HSE06+D3(BJ) run on GaInS3 [Cmc21, orthorhombic], -1% uniaxial strain parallel to [100] (remark: without LO-TO splitting) finished: maximum zone-center phonon frequency (no LO-TO splitting) = 407 cm-1
r2SCAN meta-GGA run on Ca2CoO3 [Immm, orthorhombic] (remark: without LO-TO splitting) finished: maximum zone-center phonon frequency (no LO-TO splitting) = 724 cm-1
r2SCAN meta-GGA run on CoGaPtTi [I-4m2, tetragonal] (remark: without LO-TO splitting) finished: maximum zone-center phonon frequency (no LO-TO splitting) = 288 cm-1
DFT (PBEsol) run on OSb2Sr2Zn2 [P63/mmc, hexagonal] (remark: without LO-TO splitting) finished: maximum zone-center phonon frequency (no LO-TO splitting) = 547 cm-1
optB88-vdW run on MoP [P-6m2, hexagonal] (remark: without LO-TO splitting) finished: maximum zone-center phonon frequency (no LO-TO splitting) = 392 cm-1 [lab value: highest zone-centre phonon = 409 cm⁻¹ (single crystal, Raman at room temperature)]
rev-vdW-DF2 run on KRhSe2 [R3m, rhombohedral], (0001)-plane biaxial strain: +3% (remark: without LO-TO splitting) finished: maximum zone-center phonon frequency (no LO-TO splitting) = 219 cm-1
r2SCAN+D3(BJ) run on Tl2O2ClI [Pmm2] (remark: without LO-TO splitting) finished: maximum zone-center phonon frequency (no LO-TO splitting) = 549 cm-1
r2SCAN+rVV10 run on BiSbSeTe2 [R-3m] (remark: without LO-TO splitting) finished: maximum zone-center phonon frequency (no LO-TO splitting) = 180 cm-1